First-principles data

| formula | space group | system | functional | remark | result | experiment |
|---|---|---|---|---|---|---|
| NaCl-type HoS (110) surface | - | thickness t = 3.9 Å | GGA-PBEsol | doubtful: it includes the strain energy of another functional's geometry | surface energy γ 1.18 J/m² | - |
| AlAsInP (11-20) surface | P3m1 | thickness t = 4.1 Å | PET-MAD-S 1.6 (machine-learned potential) | - | surface energy γ 0.56 J/m² | - |
| CrVO4 | I41md | (110) surface, 6.8 Å film | GGA-PBE | - | calculated VBM–CBM gap 0.26 eV | CrVO4 (Cmcm): optical gap 2.62 eV (from a Tauc plot for direct transitions, at room temperature, by optical absorption, on a pressed polycrystalline pellet) |
| AuIn2 intermetallic | Fm-3m | (110) facet, thickness t = 4.6 Å | GGA-PBE | doubtful: it includes the strain energy of another functional's geometry | surface energy γ 0.55 J/m² | - |
| CoAl intermetallic | R-3m | (11-20) facet, thickness t = 5.4 Å | PET-OMat-S (machine-learned potential) | - | surface energy γ 1.86 J/m² | - |
| GeSb2Se2Te2 | R-3m | - | SevenNet-l3i5 (machine-learned potential) | - | cell volume per atom 27.9 Å3/atom | - |
| Heusler Cu2InSc (110) surface | Fm-3m | thickness t = 9.1 Å | WC | - | calculated VBM–CBM gap 0.00 eV | - |
| CaB6 (calcium boride) | Pm-3m | (110) facet, thickness t = 14.7 Å | PET-OMat-S (machine-learned potential) | - | surface energy γ 2.79 J/m² | - |
| α-N4Si3 | - | Ge_Si (site 2 of 2), 1-in-12 replacement | MACE-MPA-0+D3(BJ) (machine-learned potential) | - | substitution energy E_sub 2.65 eV | - |
| Lu2MnS4 | Fd-3m | neutral C interstitial, 28-atom cell | GGA-PBEsol | - | largest displacement of a host atom 1.463 Å | - |
| MgGeN2 | R3m | (11-20) surface, 6.4 Å film | PET-MAD-S 1.6 (machine-learned potential) | - | surface energy γ 1.36 J/m² | - |
| IrNiSi2 (iridium nickel silicide) | Pmm2 | - | MACE-MPA-0 (machine-learned potential) | - | lowest zone-center optical phonon frequency (negative if imaginary) 108.5 cm⁻¹ | - |
| Co9Pd5 | P3m1 | Fe substituting for Co (site 4 of 9), 11.1% Fe | GGA-PBEsol | - | density of states within about 0.4 eV of the Fermi energy 1.058 states/eV per atom; spin polarization near EF -59.77 %; total spin moment per cell 18.11 μB; largest on-site spin moment 2.610 μB | - |
| Cu2GaAlS4 (copper gallium aluminum sulfide) | I-4 | Cu_Ga⁰, pure-element reservoirs, 32-atom supercell | GGA-PBE | - | energy of formation 1.46 eV | - |
| O8Si2TaY | I-4m2 | v_Si⁰ (site 2 of 2), 36-atom host supercell | r²SCAN | - | mean outward relaxation of the nearest neighbours around the defect -0.240 Å; largest displacement of a host atom 0.491 Å | - |
| herzenbergite (SSn) | - | - | DFT-LDA | - | cell volume per atom 23.2 Å3/atom | volume 24.19 Å³/atom (diffraction) |
| MgCd2ZnTe4 | Amm2 | - | PBE0@PBE | - | calculated VBM–CBM gap 2.35 eV | - |
| Bi2Sb2SeTe5 | Cm | v_Bi⁰ (site 2 of 2), pure-element reservoirs, 30-atom supercell | DFT-LDA | doubtful: it includes the strain energy of another functional's geometry | energy of formation 2.66 eV | - |
| rock-salt BaO | Fm-3m | (110) surface, 11.9 Å film | rigid-ion Morse (force field) | - | surface energy γ 1.00 J/m² | - |
| InGaAlSb3 (indium gallium aluminum antimonide) | Imm2 | (100) facet, thickness t = 8.9 Å | GGA-PBEsol | - | surface energy γ 0.53 J/m² | - |
| AsGa2In3P3Sb | Pm | - | rSCAN | doubtful: it includes the strain energy of another functional's geometry | heat of formation -0.31 eV/atom | - |
| ZrGeSb | P4/nmm | (101) surface, 3.5 Å film | DFT-LDA | - | surface energy γ 1.38 J/m² | - |
| Ni2Al5 intermetallic | C2/m | (100) facet, thickness t = 4.4 Å | r²SCAN | - | work function Φ 4.41 eV | - |
| In3ScO6 (indium scandium oxide) | R3 | - | GGA-PBEsol | - | heat of formation -2.14 eV/atom | - |
| In8NO11 | P1 | two widely spaced dopants | SevenNet-0+D3(BJ) (machine-learned potential) | doubtful: the cells may differ in a second way, such as a distortion that only some of them made, so their differences needn't come from the stated change | binding energy Eb of the defect pair (negative for attraction) 0.480 eV | - |
| I-Cu2S4W | - | two-dimensional structure, 4 layers thick | r²SCAN+D3(BJ) | - | ionization potential (IP) 5.88 eV | - |
| MgZnO2 | P3m1 | N substituting for O (next to 3 Mg and 1 Zn), 1 in 18 | HSE | doubtful | calculated largest Eg near the Fermi energy 2.075 eV | MgZnO2 (alloy, P63mc): band gap 4.5 eV (film) |
| Ge3N8Si3 | P-6 | C_N (next to 1 Ge and 2 Si), 12.5% C doping | GGA-PBEsol | - | lattice constant a 7.915 Å; unit-cell parameter c 3.034 Å; average of the 3 shortest interatomic distances from the doping site 1.839 Å; volume change per atom 2.623 % | - |
| rhombohedral GeTe | - | v_Ge⁰, 32-site supercell, μ_Ge at the Ge-rich limit | DFT-LDA | doubtful: it includes the strain energy of another functional's geometry | energy of formation 0.90 eV | - |
| GeSiO4 | P21/c | - | GGA-PBEsol | - | ⟨ε∞⟩ 3.882; long-wavelength refractive index n∞ averaged over polarisation directions 1.970 | - |
| Ag4BrI3 | Pm-3m | - | vdW-DF2 | - | speed of sound (shear waves, polycrystal) 1.321 km s⁻¹; θD from the mean sound velocity 139.8 K | - |
| BiInSe3 (bismuth indium selenide) | C2/m | - | DFT-LDA | - | G_VRH 19.39 GPa; Hill-averaged Young's modulus 50.28 GPa | - |